hexagonal Cu3Sn (space group P6_3/mmc, hexagonal); r2SCAN; shear modulus μ: 44.2 GPa; Young's modulus E: 118 GPa; ν: 0.34; ρ_calc: 9.14 g/cm3; B: 122 GPa; universal elastic anisotropy (AU): 0.34 [expt.: Cu3Sn (Pmmn): shear modulus = 41.69 GPa (293 K, from Young's modulus and Poisson's ratio measured in compression), bulk modulus = 113.8 GPa (ultrasonic pulse-echo); Cu3Sn (orthorhombic Cu3Ti type, Pmmn): density = 8.9 g/cm³; Cu3Sn (orthorhombic, Cmcm): Young's modulus = 134 GPa; Cu3Sn (phase not stated): Poisson's ratio = 0.299 (298 K)]
trigonal Al2Ge2Mg (space group P-3m1, trigonal); r2SCAN; shear modulus μ: 38.2 GPa; Young's modulus E: 96.3 GPa; ν: 0.26; ρ_calc: 3.78 g/cm3; B: 65.7 GPa; universal elastic anisotropy (AU): 0.48
tetragonal BaInLa (space group P4/nmm, tetragonal); r2SCAN; shear modulus μ: 9.2 GPa; Young's modulus E: 24.3 GPa; ν: 0.32; ρ_calc: 5.28 g/cm3; B: 21.8 GPa; universal elastic anisotropy (AU): 1.9
monoclinic PPd6 (space group P2_1/c, monoclinic); r2SCAN; shear modulus μ: 30.7 GPa; Young's modulus E: 86.6 GPa; ν: 0.41; ρ_calc: 10.6 g/cm3; B: 163 GPa; universal elastic anisotropy (AU): 1.6
La4AuAsSe2 (space group P2/m); r2SCAN+rVV10; shear modulus μ: 28.4 GPa; Young's modulus E: 74.9 GPa; ν: 0.32; ρ_calc: 7.06 g/cm3; B: 69.6 GPa; universal elastic anisotropy (AU): 1.0
colquiriite-type CaF6GaLi; r2SCAN; shear modulus μ: 35.1 GPa; Young's modulus E: 90.4 GPa; ν: 0.29; ρ_calc: 3.53 g/cm3; B: 71.1 GPa; universal elastic anisotropy (AU): 1.1
orthorhombic BaGa2Si2Sr2 (space group Immm, orthorhombic); r2SCAN; shear modulus μ: 34.9 GPa; Young's modulus E: 83.5 GPa; ν: 0.20; ρ_calc: 4.27 g/cm3; B: 46.0 GPa; universal elastic anisotropy (AU): 0.11
Ti2Al (space group P63/mmc); r2SCAN; shear modulus μ: 75.6 GPa; Young's modulus E: 188 GPa; ν: 0.24; ρ_calc: 4.13 g/cm3; B: 122 GPa; universal elastic anisotropy (AU): 0.17
orthorhombic AlTaZn (space group Imma, orthorhombic); r2SCAN; shear modulus μ: 128 GPa; Young's modulus E: 306 GPa; ν: 0.20; ρ_calc: 10.1 g/cm3; B: 168 GPa; universal elastic anisotropy (AU): 0.02
cubic InIrMgNi (space group F-43m, cubic); r2SCAN; shear modulus μ: 49.2 GPa; Young's modulus E: 132 GPa; ν: 0.35; ρ_calc: 10.6 g/cm3; B: 144 GPa; universal elastic anisotropy (AU): 4.1
triclinic F9O3V4 (space group P1, triclinic); r2SCAN+U; shear modulus μ: 44.5 GPa; Young's modulus E: 87.7 GPa; ν: -0.02; ρ_calc: 3.49 g/cm3; B: 22.0 GPa; universal elastic anisotropy (AU): 3.2
Y3Mg3PdGa2 (space group P-62m); r2SCAN; shear modulus μ: 41.8 GPa; Young's modulus E: 104 GPa; ν: 0.25; ρ_calc: 4.85 g/cm3; B: 68.2 GPa; universal elastic anisotropy (AU): 0.54
orthorhombic cesium lead bromide (space group Pnma, orthorhombic); r2SCAN+rVV10; shear modulus μ: 8.7 GPa; Young's modulus E: 22.7 GPa; ν: 0.30; ρ_calc: 5.23 g/cm3; B: 18.7 GPa; universal elastic anisotropy (AU): 0.36 [expt.: Young's modulus = 15.8 GPa, density = 4.86 g/cm³ (orthorhombic), bulk modulus = 15.5 GPa]
Sr3Ru(CN)3 (space group P63/m); r2SCAN; shear modulus μ: 16.2 GPa; Young's modulus E: 44.7 GPa; ν: 0.38; ρ_calc: 3.94 g/cm3; B: 61.9 GPa; universal elastic anisotropy (AU): 2.7
HfMnAs2 (space group P-3m1); r2SCAN; shear modulus μ: 60.0 GPa; Young's modulus E: 147 GPa; ν: 0.22; ρ_calc: 8.38 g/cm3; B: 88.9 GPa; universal elastic anisotropy (AU): 0.21
monoclinic Ba8PtRh2 (space group C2/m, monoclinic); r2SCAN+rVV10; shear modulus μ: 5.5 GPa; Young's modulus E: 14.3 GPa; ν: 0.31; ρ_calc: 4.89 g/cm3; B: 11.9 GPa; universal elastic anisotropy (AU): 2.3
hexagonal IrNi5 (space group P-62m, hexagonal); r2SCAN; shear modulus μ: 92.6 GPa; Young's modulus E: 246 GPa; ν: 0.33; ρ_calc: 11.9 g/cm3; B: 241 GPa; universal elastic anisotropy (AU): 0.43
monoclinic Ba3BiIr2O9 (space group C2/c, monoclinic); r2SCAN; shear modulus μ: 45.1 GPa; Young's modulus E: 120 GPa; ν: 0.34; ρ_calc: 8.45 g/cm3; B: 122 GPa; universal elastic anisotropy (AU): 0.19
tetragonal Al4CoGe2Y2 (space group I4/mmm, tetragonal); r2SCAN; shear modulus μ: 73.1 GPa; Young's modulus E: 176 GPa; ν: 0.20; ρ_calc: 4.94 g/cm3; B: 98.6 GPa; universal elastic anisotropy (AU): 0.11
monoclinic Ca2O11P3V (space group P2_1/c, monoclinic); r2SCAN+U; shear modulus μ: 47.5 GPa; Young's modulus E: 120 GPa; ν: 0.27; ρ_calc: 3.32 g/cm3; B: 83.6 GPa; universal elastic anisotropy (AU): 0.46
orthorhombic BiCLa4Sb (space group Cmcm, orthorhombic); r2SCAN+rVV10; shear modulus μ: 22.9 GPa; Young's modulus E: 60.6 GPa; ν: 0.32; ρ_calc: 6.90 g/cm3; B: 56.6 GPa; universal elastic anisotropy (AU): 0.99
La3Y2Sn3 (space group P63/mcm); r2SCAN; shear modulus μ: 32.7 GPa; Young's modulus E: 81.0 GPa; ν: 0.24; ρ_calc: 6.13 g/cm3; B: 51.1 GPa; universal elastic anisotropy (AU): 0.17
rhombohedral tantalum disulfide (space group R-3m, rhombohedral); r2SCAN+rVV10; shear modulus μ: 28.9 GPa; Young's modulus E: 72.1 GPa; ν: 0.25; ρ_calc: 6.88 g/cm3; B: 37.5 GPa; universal elastic anisotropy (AU): 7.3 [expt.: TaS2 (phase not stated): density = 6.9 g/cm³]
Ru2FeSn (space group Fm-3m); r2SCAN; shear modulus μ: 101 GPa; Young's modulus E: 263 GPa; ν: 0.30; ρ_calc: 10.6 g/cm3; B: 219 GPa; universal elastic anisotropy (AU): 0.30